Formula & Space group & System & Theory & Remark & Result & experiment \\
\hline
LaIrAs2 & R-3m & (11-20) surface, 6.1 Å film & DFT-HSE06 & doubtful: it includes the strain energy of another functional's geometry & surface energy γ 1.3 J/m² & - \\
ZrCo2Al & Fm-3m & (110) surface, 4.2 Å film & PBEsol+DMFT & - & highest long-lived on-site d-electron moment in the paramagnetic (PM) phase 0.168 μB; largest unscreened (instantaneous) d-shell local moment 1.413 μB; ratio of the quasiparticle effective mass to the band mass 1.311 & - \\
Hg₃S₂Se & No. 156 & - & Stillinger-Weber (force field) & - & Voigt–Reuss–Hill shear modulus 22.19 GPa; E_VRH 59.52 GPa; stiffness matrix element C11 95.06 GPa; stiffness matrix element C12 48.01 GPa; stiffness matrix element C13 44.28 GPa; stiffness matrix element C33 97.94 GPa & - \\
Cs2TaBr3ClI2 & Fmm2 & - & DFT-PBEsol & - & transverse elastic wave velocity in the polycrystal 1.122 km s⁻¹; Debye temperature derived from elastic moduli 112.7 K & - \\
Mg6NiO8 & Fm-3m & - & HSE12 & - & B0 160 GPa & - \\
GaCoTaLi & No. 216 & (110) face, 10.3 Å film & WC & doubtful: it includes the strain energy of another functional's geometry & surface energy γ 2.2 J/m² & - \\
MoTaN & No. 160 & (112̄0) face, 5.9 Å film & r2SCAN+SOC & doubtful: it includes the strain energy of another functional's geometry & surface energy γ 2.7 J/m² & - \\
BaNb2O6 & Pbam & - & DD-RSH-CAM & - & calculated widest band gap in the vicinity of the Fermi level 5.157 eV; calculated E_LUMO − E_HOMO 5.157 eV & BaNb2O6 (C2221): band gap 3.84 eV (powder, diffuse reflectance) \\